{"formula": "Pb2SSe", "sg": "Amm2", "xc": "DFT-LDA", "average volume per atom [Å^3/atom]": 25.3}
{"formula": "TlCoRhF6", "sg": "P4_2nm", "xc": "PBE+U", "magnetic moment per atom [μB per atom]": 0.33}
{"formula": "Cu2AlGaO4", "sg": "P-3m1", "case": "-1% biaxial strain in the (0001) plane", "xc": "TPSS", "electron effective mass [m0]": 0.53}
{"formula": "NaFeAsO4", "sg": "Pnma", "xc": "PBEsol+U", "remark": "not the ground state", "calculated VBM–CBM gap [eV]": 1.15}
{"formula": "Mo4SSe7", "sg": "P3m1", "case": "-0.5% biaxial strain in the (0001) plane", "xc": "HSE06@PBE", "calculated minimum vertical band gap [eV]": 1.652}
{"formula": "Ge4S4SeTe3", "sg": "R3m", "xc": "DFT (PBEsol)", "ΔE_f [eV/atom]": -0.13}
{"formula": "diamond cubic Si", "experimental value": "highest zone-centre phonon = 520 cm⁻¹ (diamond cubic, single crystal, micro-Raman)", "xc": "GFN1-xTB (tight binding)", "remark": "without LO-TO splitting", "highest-frequency Γ mode without LO–TO splitting [cm⁻¹]": 440}
{"formula": "cubic CsPbBr3", "xc": "PET-OMAD-S (machine-learned potential)", "ΔE_f [eV/atom]": -1.39}
{"formula": "Zn2Al2O5", "sg": "P6_3/mmc", "xc": "SevenNet-0 (machine-learned potential)", "Voigt–Reuss–Hill shear modulus [GPa]": 54.05, "E_VRH [GPa]": 146.4, "C11 [GPa]": 232.1, "C12 [GPa]": 153.5, "C13 [GPa]": 105.2, "C33 [GPa]": 315.3}
{"formula": "SnPt2S6", "sg": "P-31m", "case": "-1% biaxial strain in the (0001) plane", "xc": "SevenNet-l3i5+D3(BJ) (machine-learned potential)", "E_strain [meV per atom]": 1.808, "half-trace of the in-plane stress tensor (compression negative) [GPa]": -1.488}
{"formula": "BiSbSeTe2", "case": "2D sheet", "xc": "DFT (PBE)", "mean 2D Young's modulus [N/m]": 54.23}
{"formula": "CsAsO2", "sg": "P6_3/mmc", "xc": "DFT (PBEsol)", "ρ [g/cc]": 6.054, "mean distance to the closest neighbouring atom [angstrom]": 2.420, "cell length a [angstrom]": 3.405, "unit-cell edge length c [angstrom]": 13.10, "average As-site bond length (6 nearest neighbors) [angstrom]": 2.245}
{"formula": "InGaPAs", "sg": "P-4m2", "case": "-2.4% biaxial strain in the (110) plane", "xc": "DFT (PBE)", "remark": "without LO-TO splitting", "highest-frequency Γ mode without LO–TO splitting [cm⁻¹]": 336}
{"formula": "Li2CoCuO4", "sg": "I-4m2", "xc": "PET-OMat-S (machine-learned potential)", "Voigt–Reuss–Hill shear modulus [GPa]": 73.91, "E_VRH [GPa]": 182.4, "C11 [GPa]": 213.5, "C12 [GPa]": 86.55, "C13 [GPa]": 72.46, "C33 [GPa]": 154.7}
{"formula": "α-Hf", "xc": "r2SCAN meta-GGA", "remark": "doubtful", "mean Fermi speed [10⁵ m/s]": 4.287}
{"formula": "Ge2HfZrO6", "sg": "P4/mmm", "xc": "LAK", "remark": "doubtful", "directionally averaged hole effective mass (harmonic mean) [m0]": 1.641}